First-principles data

intermetallic W$_2$Mo(100) surface (Cmmm, no. 65), film 9.0 angstroms in thickness
functional: PBEsol
workfunction: 4.9 eV

lithium silver chloride (LiAgCl$_2$) (P4/mmm, no. 123), (110) slab, film 8.0 angstroms in thickness
functional: RPBE
calculated energy band gap: 1.5 eV

rock-salt HfC (Fm-3m), Zr substituting for Hf, 1 in 16
functional: PBE
remark: doubtful: it includes the strain energy of another functional's geometry
substitutional energy: 0.1 eV

ZnSiN2 (R3m), (11-20) surface, 7.6 Å film
functional: HSE06@PBE
ionization potential (IP): 6.5 eV

NbSSe (R3m, no. 160), two-dimensional structure, 4L
functional: PBE
near-Fermi-level density of states (DOS, window half-width ≈ 0.2 eV): 0.880 states/eV per atom

Si2CGe (P3m1)
functional: LDA
near-Fermi-level density of states (DOS, window half-width ≈ 0.4 eV): 0.236 states/eV per atom

clinopyroxene MgGeO3 (C2/c)
functional: PBEsol
a-axis lattice constant: 9.615 Å
lattice parameter b: 8.944 Å
unit cell dimension c: 5.177 Å
ρ: 4.402 g/cm^3
average nearest-neighbour interatomic distance: 1.806 Å
β angle of the conventional unit cell: 100.8 degrees
experimental value: a = 9.59, b = 8.923, c = 5.155 Å (high clinopyroxene, 40 K, X-ray powder diffraction, on the paper's own axes); MgGeO3 (ilmenite, R-3): density 4.97 g/cm³

HfZr2CN2 (P3m1)
functional: PBE
near-Fermi-level density of states (DOS, window half-width ≈ 0.4 eV): 0.277 states/eV per atom

chalcopyrite copper indium diselenide(110) surface, film 6.2 angstroms in thickness
functional: PBE+D3(BJ)+U
remark: doubtful: it includes the strain energy of another functional's geometry
surface energy γ: 0.6 J/m2

ScN (scandium nitride), (001)-oriented film, ca. 14 Å thick
functional: PBEsol
workfunction: 3.7 eV

LiSi2N3 (Cmc21)
functional: PBE0
calculated energy band gap: 7.3 eV
experimental value: band gap 6.4 eV (powder)

Cd$_2$SeS(100) surface (Pmn2$_1$, no. 31), film 6.4 angstroms in thickness
functional: HSE06@PBE
calculated lowest direct bandgap: 2.426 eV

magnesium gallium aluminum oxide (Mg$_2$Ga$_3$AlO$_8$) (R$\bar{3}$m, no. 166)
functional: SevenNet-l3i5+D3(BJ) (machine-learned potential)
stiffness matrix element C44: 67.38 GPa
maximum phonon frequency at Γ (simulation cell): 678.9 cm-1
ν$_{VRH}$: 0.307
aggregate compressional wave velocity V$_P$: 7.617 km s⁻¹
speed of sound (shear waves, polycrystal): 4.016 km s⁻¹
Debye temperature Θ$_D$ from the average sound velocity: 613.9 K

intermetallic Cu$_2$Al$_3$(10$\bar{1}$0) surface (P$\bar{3}$m1, no. 164), film 14.4 angstroms in thickness
functional: PET-MAD-S 1.6 (machine-learned potential)
surface energy γ: 1.7 J/m2

α-tin(111) surface, 15.1 Å film with H-terminated surfaces
functional: PBE
electron affinity (EA): 4.4 eV

SnO (tin monoxide), In-on-Sn substitution in a sheet, 25% In doping
functional: PBEsol
z$_{max}$ − z$_{min}$ of the atomic positions: 2.317 Å
doped-site bond distance d$_{avg}$, averaged over the 4 nearest neighbours: 2.215 Å
per-atom area change ΔA/A$_0$: 2.387 %

Ga$_2$TeSe (P3m1, no. 156), two-dimensional structure, 3L
functional: PBE+D3(BJ)
cleavage energy E$_{cl}$: 0.3 J/m2

c-silicon
functional: PBEsol
aggregate compressional wave velocity V$_P$: 8.703 km s⁻¹
speed of sound (shear waves, polycrystal): 5.151 km s⁻¹
Debye temperature Θ$_D$ from the average sound velocity: 625.0 K
experimental value: longitudinal speed of sound 9.04 km/s, transverse speed of sound 5.4 km/s, Debye temperature 645 K (compiled low-temperature limit)

sodium tin phosphide (NaSnP) (P6$_3$mc, no. 186)
functional: PET-MAD-S 1.6 (machine-learned potential)
volume: 25 Å³/atom

CdCl2-type nickel chloride (R$\bar{3}$m, no. 166), two-dimensional structure, number of layers: 1
functional: r2SCAN0
total magnetic moment per atom: 0.7 Bohr magnetons per atom

Nb$_2$AsP(010) surface (Pc, no. 7), film 14.3 angstroms in thickness
functional: PBEsol
surface energy γ: 2.2 J/m2

yttrium scandium tantalum oxide (YScTa$_2$O$_8$) (P2, no. 3), neutral O-site vacancy (next to 1 Ta), 24-atom cell, chemical potentials of the pure elements
functional: MACE-MPA-0 (machine-learned potential)
ΔE$_f$: 6.4 eV

tetragonal BiOCl (P4/nmm), sheet, 2 layers
functional: HSE06@PBE
electron affinity (EA): 4.5 eV

C15 Zn$_2$Hf (Fd$\bar{3}$m, no. 227), W-on-Hf substitution, on 1 of 8 sublattice sites
functional: r2SCAN
near-Fermi-level density of states (DOS, window half-width ≈ 0.4 eV): 0.801 states/eV per atom

CdHg3SeSTe2 (Cm)
functional: Stillinger-Weber (force field)
Hill shear modulus: 18.45 GPa
isotropic Young's modulus in the Voigt–Reuss–Hill (VRH) scheme: 49.13 GPa
maximum phonon frequency at Γ (simulation cell): 327.1 cm-1
ΔE$_{mix}$ vs. Cmm2 CdHg$_3$Se$_2$Te$_2$ and Cmm2 CdHg$_3$S$_2$Te$_2$: 0.479 meV per atom
ν$_{VRH}$: 0.332
aggregate compressional wave velocity V$_P$: 3.127 km s⁻¹

hafnium zirconium titanium oxide (HfZr$_2$TiO$_8$) (I$\bar{4}$, no. 82), neutral O-site vacancy (3-fold site), 24-atom cell, chemical potentials of the pure elements
functional: PBE
ΔE$_f$: 5.7 eV

intermetallic Fe$_2$CoNi(110) surface (P4/mmm, no. 123), film 5.1 angstroms in thickness
functional: MACE-MPA-0 (machine-learned potential)
surface energy γ: 2.3 J/m2

wurtzite CdS (P63mc), (10-10) surface, 10.9 Å film
functional: r2SCAN
electron affinity (EA): 4.4 eV
experimental value: CdS (P63mc): electron affinity 4.5 eV

hafnium zirconium selenide (Hf$_3$ZrSe$_8$) (P2/m, no. 10), Sb-on-Se substitution (site 3 of 4), on 1 of 16 sublattice sites
functional: PBE+D3(BJ)
calculated ε(lowest unoccupied) − ε(highest occupied): 0.000 eV

ruthenium cobalt nickel germanide (RuCoNiGe$_6$) (Imm2, no. 44), (110) slab, film 9.8 angstroms in thickness
functional: rev-vdW-DF2
remark: doubtful: it includes the strain energy of another functional's geometry
surface energy γ: 0.9 J/m2

intermetallic Ag$_2$CuSn (Pmmn, no. 59)
functional: PBE
a-axis lattice constant: 4.724 Å
lattice parameter b: 5.788 Å
unit cell dimension c: 5.238 Å
ρ: 9.229 g/cm^3
average nearest-neighbour interatomic distance: 2.892 Å
shortest interatomic distance: 2.885 Å

intermetallic Li$_2$AgCd(100) surface (F$\bar{4}$3m, no. 216), film 11.4 angstroms in thickness
functional: PBEsol
average nearest-neighbour interatomic distance: 2.736 Å
z$_{max}$ − z$_{min}$ of the slab's atomic positions: 9.219 Å
shortest interatomic distance: 2.691 Å